Simulation summary

| formula | space group | system | experiment | functional | remark | result |
|---|---|---|---|---|---|---|
| InGa2AlS6 (indium gallium aluminum sulfide) | No. 8 | - | - | SevenNet-0 (machine-learned potential) | doubtful: it relaxed to a cell whose proportions differ from the given one's by over 8%; without LO-TO splitting | top optical phonon 443 cm-1 |
| LiNbO3 (lithium metaniobate) | No. 12 | - | LiNbO3 (R3c): smallest direct gap 4.0 eV (single crystal, 298 K, direct transition) | DFT (r2SCAN) | - | calculated smallest direct gap 4.160 eV |
| Cr3AlB6O15 | No. 146 | - | - | PBE+U | - | volume 10.9 Å³/atom |
| SrB6 (strontium boride) | No. 221 | - | - | DFT (r2SCAN) | - | lowest optical phonon at the zone centre (negative if imaginary) 170.0 cm⁻¹ |
| HfVN2F2 | No. 6 | [100]–[010] shear strain: +1.5% | - | DFT (PBEsol) | - | net moment 0.17 μB/atom |
| PbAs2S4 | No. 62 | at p = 3 GPa | - | mBJ | - | calculated smallest direct gap 1.194 eV |
| Al3SbAs2 | No. 156 | - | - | SevenNet-0 (machine-learned potential) | - | shear modulus (Hill average) 24.20 GPa; Young's modulus (Hill average) 63.82 GPa; elastic constant C11 93.51 GPa; elastic constant C12 41.60 GPa; elastic constant C13 38.64 GPa; elastic constant C33 103.1 GPa |
| rock-salt HfC | Fm-3m | -3% biaxial strain in the (001) plane, other dimensions held | - | PET-OMat-S (machine-learned potential) | - | lowest optical phonon at the zone centre (negative if imaginary) 370.6 cm⁻¹ |
| ordered Sn0.25Si0.75 | No. 115 | in the GeSi3 lattice | - | GFN1-xTB (tight binding) | - | lowest optical phonon at the zone centre (negative if imaginary) 28.45 cm⁻¹ |
| RhCoIr2 | C2/m | - | - | SevenNet-l3i5 (machine-learned potential) | not the ground state | lowest optical phonon at the zone centre (negative if imaginary) 82.04 cm⁻¹ |
| ordered Ge1.5Si1.5N4 | No. 44 | uniaxial strain ε = +0.75% along [100] | - | DFT (PBE) | - | volume 9.4 Å³/atom |
| anatase titanium(IV) oxide | No. 141 | at p = 12 GPa | TiO2 (anatase, I41/amd) at ambient pressure: smallest direct gap 3.98 eV (experiment quoted from earlier work) | DFT (PBE) | - | calculated smallest direct gap 2.458 eV |
| body-centered cubic metallic silver | - | - | - | MACE-MPA-0 (machine-learned potential) | - | elastic constant C11 76.21 GPa; elastic constant C12 81.25 GPa; elastic constant C44 56.65 GPa |
| AuSO3 | No. 11 | - | - | MACE-MPA-0+D3(BJ) (machine-learned potential) | without LO-TO splitting | top optical phonon 976 cm-1 |
| Pb2HgS2Te | No. 156 | - | - | DFT (PBE) | - | lowest optical phonon at the zone centre (negative if imaginary) 25.73 cm⁻¹ |
| ordered Ge0.5Si1.5C3 | No. 160 | at p = 2 GPa | - | GFN1-xTB (tight binding) | - | calculated band gap 0.00 eV |
| TiMn2NbO8 (titanium manganese niobium oxide) | No. 65 | - | - | DFT (r2SCAN) | not the ground state | energy of formation -2.59 eV/atom |
| face-centered cubic elemental tantalum | - | - | Ta (P-421m): volume 18.44 Å³/atom (295 K, diffraction) | DFT (PBEsol) | - | volume 18.2 Å³/atom |
| LiAlH4 | P-43m | -0.75% biaxial strain in the (110) plane | - | DFT (PBEsol) | - | energy relative to the unstrained cell 0.161 meV/atom; mean in-plane stress, positive in tension -0.195 GPa |
| TiSi (titanium monosilicide) | No. 65 | - | - | MS2 | - | density of states within about 0.2 eV of the Fermi level 0.539 states/eV per atom; mean Fermi velocity 4.764 10⁵ m/s |
| AgP2SbSe6 | No. 5 | - | - | r²SCAN+rVV10 | - | mean electron mass 0.64 m_e |
| AlGaB4N6 | No. 6 | ε_biax = -1% in the (001) plane | - | DFT (r2SCAN) | - | longest distance from N to its first shell of neighbours 1.671 Å; strain normal to the (001) plane 0.264 % |
| Ta2Nb4C3 (tantalum niobium carbide) | No. 8 | - | - | DFT (PBEsol) | - | density of states within about 0.2 eV of the Fermi level 0.332 states/eV per atom; energy relative to the C2/m order with 50% unlike pairs -0.539 meV/atom |
| MnBr2 (manganous bromide) | No. 12 | [010]–[001] shear strain: +4.5% | - | SCAN | doubtful: it includes the strain energy of another functional's geometry | energy relative to the unstrained cell 1.247 meV/atom |